Formula & Symmetry & System & Method & Remark & Result & experimental value \\
\hline
Na4SI2 & I4/mmm & - & HSEsol & - & formation energy -1.19 eV per atom & - \\
Ba3InS4Br & P-43m & - & r²SCAN & - & formation energy -1.91 eV per atom & - \\
InBF4 & I-42m & - & HSE06, on the structure from r2SCAN & - & electronic permittivity in HSE06 2.24 & - \\
K2La2Ti3O10 & I4/mmm & - & r²SCAN & - & volume 13.2 Å³ per atom & - \\
Li6Tc4O17 & P1 & non-spin-polarized & r²SCAN & - & density 3.46 g/cm³; cohesive energy 4.85 eV/atom & - \\
Ta2CN & R-3m & compare: mixture & LDA against the same mixture & - & energy in LDA above the mixture of its competing phases 96 meV per atom & - \\
LaCuH & P4/mmm & - & r²SCAN & - & net magnetic moment 0.08 μB per atom & - \\
EuYF5 & P4/nbm & - & r²SCAN & the magnetic order is undecided & net magnetic moment 1.00 μB per atom & - \\
Zr3Ti3B2S4 & P3m1 & - & r²SCAN & - & Young's modulus 269 GPa & - \\
CsNaLa2O4 & Pmc2_1 & - & r2SCAN+rVV10 & - & volume 19.6 Å³ per atom & - \\
Ba2PbTeO6 & I4/m & - & HSE06 & - & volume 16.2 Å³ per atom & - \\
CeLuNp2O6 & P1 & - & r²SCAN & - & largest atomic moment 3.26 μB; magnetisation 0.71 T; lead of parallel spins over the best other order 2 meV per magnetic atom & - \\
CaMnSi2O6 & C2 & - & r2SCAN+U & - & density 3.42 g/cm³; energy above competing phases 34 meV/atom & CaMnSi2O6 (johannsenite, C2/c): density 3.6 g/cm³ \\
GeP & Cmmm & - & r2SCAN+D4 & - & density 4.80 g/cm³; states at Fermi level 0.317 per eV per atom & GeP (tetragonal high-pressure phase (distorted NaCl), quenched, I4mm): density 4.9 g/cm³ (X-ray density) \\
RbF2 & I4/mmm & - & r²SCAN & - & volume 19.3 Å³ per atom & - \\
LiRhCl4 & P2/c & - & r²SCAN & - & formation energy -1.21 eV per atom & - \\
Cs2CrTiCl6 & P2_1/c & - & r2SCAN+U & the magnetic order is undecided & largest atomic moment 3.42 μB; magnetisation 0.08 T; lead of parallel spins over the best other order -105 meV per magnetic atom & - \\
CsSnBrCl2 & P4/mbm & - & HSEsol & - & calculated least direct gap 1.03 eV; calculated band gap with spin-orbit coupling 0.89 eV; density 3.89 g/cm³; energy above competing phases 8 meV/atom & CsSnBrCl2 (alloy, Pm-3m): band gap 2.42 eV (diffuse reflectance) \\
NaBaTa2O6 & P6_3/mmc & - & r²SCAN & - & shear modulus 72 GPa; Young's modulus 188 GPa & - \\
RbKMnAl4O9 & Cm & - & r2SCAN+U & - & volume 11.8 Å³ per atom & - \\
Li2MnOS & I2_12_12_1 & - & r²SCAN & - & density 2.92 g/cm³; cohesive energy 3.97 eV/atom & - \\
Sc5Mg & R-3m & - & r²SCAN & - & density 2.79 g/cm³; energy above competing phases 48 meV/atom; cohesive energy 3.61 eV/atom; states at Fermi level 1.07 per eV per atom & - \\
CsAg3Te2 & P-3m1 & - & r²SCAN & - & calculated band gap 0.64 eV & - \\
VGa & P4/mmm & no spin & r²SCAN & - & volume 13.7 Å³ per atom & - \\
Li2CuCrO4 & Imma & - & r²SCAN & - & formation energy -1.86 eV per atom & - \\
bismuth(III) chloride & P2_1/m & - & r²SCAN & - & electronic permittivity by r2SCAN 4.65 & - \\
Tl4BaSBr4 & I4/mmm & - & r²SCAN & - & density 5.98 g/cm³; cohesive energy 3.12 eV/atom & - \\
Ta4W3BH & Amm2 & - & r²SCAN & - & net magnetic moment 0.04 μB per atom & - \\
Cs2CuSb & Cmcm & temperature: 300, doping: 20 & a constant relaxation time in r2SCAN with spin-orbit coupling & - & Seebeck coefficient with 10²⁰ electrons per cm³ at 300 K from the bands alone -206 μV/K; Seebeck coefficient with 10²⁰ holes per cm³ at 300 K from the bands alone 264 μV/K & - \\
CaRh3B2 & P6/mmm & - & r²SCAN & - & bulk modulus 207 GPa & - \\
Sr3ZrAs2S2 & R-3m & - & HSE06 & - & calculated least direct gap 1.06 eV; density 4.52 g/cm³; energy above competing phases 19 meV/atom & - \\
Fr2MnF5 & Cmc21 & - & r2SCAN+U+rVV10 & the magnetic order is undecided & largest atomic moment 3.27 μB; magnetisation 0.26 T; lead of parallel spins over the best other order 0.0 meV per magnetic atom & - \\